Calculations on trigonal MoRuIrO₆ in P3m1, no. 156 (-0.5% (0001) biaxial strain) with PET-OMat-S (machine-learned potential) yield a lowest ω_opt(Γ) (< 0 if imaginary) of 144.6 cm⁻¹.
With LDA (VWN), we obtain for Zr2Au3 in P4/nmm a theoretical electronic band gap of 0.00 eV.
With Stillinger-Weber (force field), we obtain for Hg6SSe4Te in P3m1 a compression modulus of 51 GPa.
Calculations on rutile MoO₂ (shear strain of +1.2% between the [110] and [001] directions) with DFT-HSE06 yield a net spin moment of 0.67 Bohr magnetons per atom.
Calculations on trigonal CaVZnF₆ in P312, no. 149 (+2.4% (0001) biaxial strain) with MACE-MPA-0 (machine-learned potential) (remark: without LO-TO splitting) yield a highest optical phonon frequency at Γ of 411 cm⁻¹.
Calculations on orthorhombic ordered Ge₀.₅Si₀.₅O₂ in Cmmm, no. 65 (under 3 GPa) with B1WC yield a theoretical lowest direct band-gap energy E_dir of 5.068 eV.
With DFT-PBEsol, we obtain for In2B3N5 in I-4m2 (at 2 GPa) (remark: doubtful: two programs disagree under PBEsol) a one-third of the trace of the high-frequency dielectric tensor of 8.147 and a direction-averaged n(0) of 2.854.
With DFT-HSE06, we obtain for monoclinic Sn₂TiTe₆ in C2/m, no. 12 (remark: doubtful: it includes the strain energy of another functional's geometry) an E_f of -0.28 eV/atom.
With rVV10, we obtain for tetragonal Cu₂Bi₂O₂SSe in P4mm, no. 99 (remark: doubtful) an orientationally averaged effective hole mass (harmonic average) of 0.678 mₑ.
With DFT-HSE06, we obtain for SrPt3In2 in P6/mmm (on the lattice of SrPt3Al2) (remark: without LO-TO splitting) a highest optical phonon frequency at Γ of 318 cm⁻¹.
In the lab, GdTaO4 (P2/c) shows a volume of 12.61 Å³/atom (diffraction). Calculations on M'-type GdTaO₄ with DFT-HSE06 yield a volume per atom of 12.7 A^3/atom.
Calculations on orthorhombic Na₃Ba₂CaP₂Sb in Amm2, no. 38 with r2SCAN+D4 yield a volume per atom of 28.2 A^3/atom.